{"formula": "Al7Pt4Y3", "sg": "Immm", "xc": "DFT-r2SCAN", "formation energy from the elements [eV per atom]": -1.07}
{"formula": "BeMnAlO4", "sg": "Imma", "xc": "r²SCAN+U", "formation energy from the elements [eV per atom]": -2.69}
{"formula": "Sm2Ti2O5S2", "sg": "I4/mmm", "xc": "DFT-PBE", "formation energy from the elements [eV per atom]": -2.89}
{"formula": "Li3Mn2ZnAs3", "sg": "P3m1", "xc": "r²SCAN+rVV10", "formation energy from the elements [eV per atom]": -0.63}
{"formula": "Nb5Te4", "sg": "I4/m", "xc": "DFT-PBE", "formation energy from the elements [eV per atom]": -0.37}
{"formula": "Fe2Li5O7", "sg": "P-1", "xc": "r²SCAN+U", "formation energy from the elements [eV per atom]": -1.83}
{"formula": "PaOF3", "sg": "Pnma", "xc": "r²SCAN+rVV10", "formation energy from the elements [eV per atom]": -3.94}
{"formula": "WTa2B5", "sg": "Cmcm", "xc": "DFT-PBE", "formation energy from the elements [eV per atom]": -0.59}
{"formula": "D022 Pt3V", "sg": "I4/mmm", "xc": "DFT-PBE", "formation energy from the elements [eV per atom]": -0.46, "experimental value": "formation enthalpy -110 kJ/mol (direct synthesis calorimetry at 1473 K)"}
{"formula": "Sn3Hf5C", "sg": "P63/mcm", "xc": "DFT-r2SCAN", "formation energy from the elements [eV per atom]": -0.61}
{"formula": "Ti2CrLiO6", "sg": "R3", "xc": "DFT-r2SCAN", "formation energy from the elements [eV per atom]": -2.96}
{"formula": "Fe4Na5O9", "sg": "C2/m", "xc": "r²SCAN+U", "formation energy from the elements [eV per atom]": -1.67}
{"formula": "PtPb2I6", "sg": "P21/c", "xc": "r²SCAN+rVV10", "formation energy from the elements [eV per atom]": -0.48}
{"formula": "Cu3Ba2P4", "sg": "Ibam", "xc": "DFT-r2SCAN", "formation energy from the elements [eV per atom]": -0.73}
{"formula": "SbAsF8", "sg": "P21/m", "xc": "r²SCAN+D4", "formation energy from the elements [eV per atom]": -2.37}
{"formula": "MnAgF3", "sg": "C2/m", "xc": "r²SCAN+U", "formation energy from the elements [eV per atom]": -2.19}